At the PBE level, Cs2InBiBrCl5 [#107] (remark: doubtful: the cell and its end members may not have kept one structure) shows an energy of mixing from Cs2InBiCl6 and Cs2InBiBr6 in the Fm-3m structure of -0.310 meV/atom.
According to r2SCAN, Fe substituting for Mg in AlB2-type MgB2 [P6/mmm] (1 in 8) has a density of states within about 0.4 eV of the Fermi level of 0.237 states/eV per atom.
According to PBEsol, the (100) Zr5CN4 surface [#12] (4.7 Å film) has a mean distance to the nearest neighbour of 2.095 Å, a distance between the film's outermost nuclei of 3.312 Å and a shortest distance between two atoms of 2.042 Å.
At the HSE06@PBE level, the (001) surface of rock-salt CaO [Fm-3m] (9.7 Å film) shows a calculated smallest direct gap of 4.272 eV. As measured, bulk CaO (NaCl type, Fm-3m) has a smallest direct gap of 6.88 eV (single crystal, 2 K, direct gap at X point).
According to HSE03, Pb replacing Al (site 1 of 3) in ordered Sc0.25Al0.75N [#156] (1 in 12) (remark: doubtful) has a net spin moment of the cell of 0.500 μB and a largest spin moment on one atom of 0.092 μB.
According to PBEsol, the (110) ZrGeTe4 surface [#36] (3.8 Å film) has a surface energy of 0.47 J/m2.
According to PBEsol, the (100) ordered Cd0.2Zn0.8Se surface [#119] (6.1 Å film) has a calculated smallest direct gap of 1.668 eV. As measured, Cd0.2Zn0.8Se (alloy, zincblende, F-43m) has a band gap of 2.37 eV (film, 300 K, spectroscopic ellipsometry).
According to PBEsol, the (100) KAg2SbTe4 surface [#121] (18.3 Å film) has a calculated smallest direct gap of 0.383 eV.
According to r2SCAN, Zr3NbN4 [#139] has a lattice constant a of 4.533 Å and a lattice constant c of 18.27 Å.
According to PBE, a neutral Ti-on-Al antisite defect (site 1 of 4) in Ti3Al5 [#47] (32-atom cell) has a density of states within about 0.4 eV of the Fermi level of 0.651 states/eV per atom.
According to PBE0@PBE, In2AlPAs2 [Cm] has a calculated widest gap near the Fermi level of 2.040 eV and a calculated gap between filled and empty levels of 2.040 eV.
According to HSE06@PBE, In replacing Zr in a sheet of HfZrN2Cl2 (1 in 4) (remark: doubtful) has an electron affinity of 5.93 eV.
At the PBE+D3(BJ) level, the (10-11) facet of akimotoite (magnesium metasilicate) (7.8 Å film) shows an ionization potential of 5.43 eV.
According to r2SCAN, Sn replacing Ge in GeC7 [#215] (1 in 8) (remark: doubtful) has a substitution energy of 5.44 eV.
At the r2SCAN level, B substituting for Si in HfSiC2 [R3m] (1 in 7) shows a lattice constant a of 3.284 Å, a lattice constant c of 16.50 Å, a mean distance from the doped site to its 4 nearest neighbours of 1.839 Å and a change in volume per atom of -1.929 %.
According to r2SCAN, the (100) surface of TiNbO4 [I-4m2] (5.9 Å film) (remark: doubtful: it includes the strain energy of another functional's geometry) has a surface energy of 0.86 J/m2.
At the PET-OMAD-S+D3(BJ) (machine-learned potential) level, ScBiSb2Te6 [#6] shows a bulk modulus of 44 GPa.
According to PBEsol, a (311) surface slab of rhodium (about 11 Å thick) has a work function of 4.97 eV.
According to PBE, ScAlIn2N4 [#10] (under -1% of biaxial strain in the (001) plane (on the ordered crystal's own axes)) has a lattice constant a of 5.469 Å, a lattice constant b of 3.170 Å and a lattice constant c of 5.552 Å.
At the PBE level, the (001) monoclinic zirconia surface (8.0 Å film) shows a surface energy of 1.13 J/m2. Experimentally, ZrO2 (monoclinic, P21/c) has a mean surface energy of 3.4 J/m² (surface enthalpy, anhydrous surface, averaged over facets, calorimetry on nanoparticles).
At the LDA (VWN) level, CoNiCd2Sb8 [#2] shows a density of states within about 0.4 eV of the Fermi level of 0.622 states/eV per atom.
At the PBEsol level, the (11-20) surface of Mg3ZnS4 [R-3m] (7.3 Å film) shows a surface energy of 0.83 J/m2.
At the SevenNet-0 (machine-learned potential) level, the (001) surface of MoFe2B4 [Immm] (18.8 Å film) shows a surface energy of 2.27 J/m2.
At the MACE-MPA-0 (machine-learned potential) level, CoTc3 [#221] shows a shear modulus (Hill average) of 128.9 GPa, a Young's modulus (Hill average) of 338.9 GPa, a highest zone-centre vibration of the computed cell of 182.3 cm⁻¹, an energy of mixing from Tc and Co in the Fm-3m structure of -33.22 meV/atom, a Poisson's ratio (Hill average) of 0.314 and a longitudinal speed of sound in a polycrystal of 6.622 km/s.